Formula & Space group & System & expt. & Functional & Result \\
\hline
Sc$_2$GaAlO$_6$ & R3, no. 146 & -3% biaxial strain in the (0001) plane & - & GGA-PBEsol & cell volume per atom 10.0 A^3/atom \\
HfO2 & Pca21 & +2% uniaxial strain along [100] & - & PET-OMAD-S (machine-learned potential) & energy relative to the unstrained structure 4.193 meV atom⁻¹; applied uniaxial stress (σ > 0 for tension) 6.036 GPa \\
SnZrS$_3$ & R3m, no. 160 & - & SnZrS3 (Pnma): volume 23.63 Å³/atom (295 K, diffraction) & GGA-PBEsol & cell volume per atom 25.5 A^3/atom \\
ReCoCuPb & F-43m, no. 216 & - & - & MACE-MPA-0 (machine-learned potential) & cell volume per atom 15.1 A^3/atom \\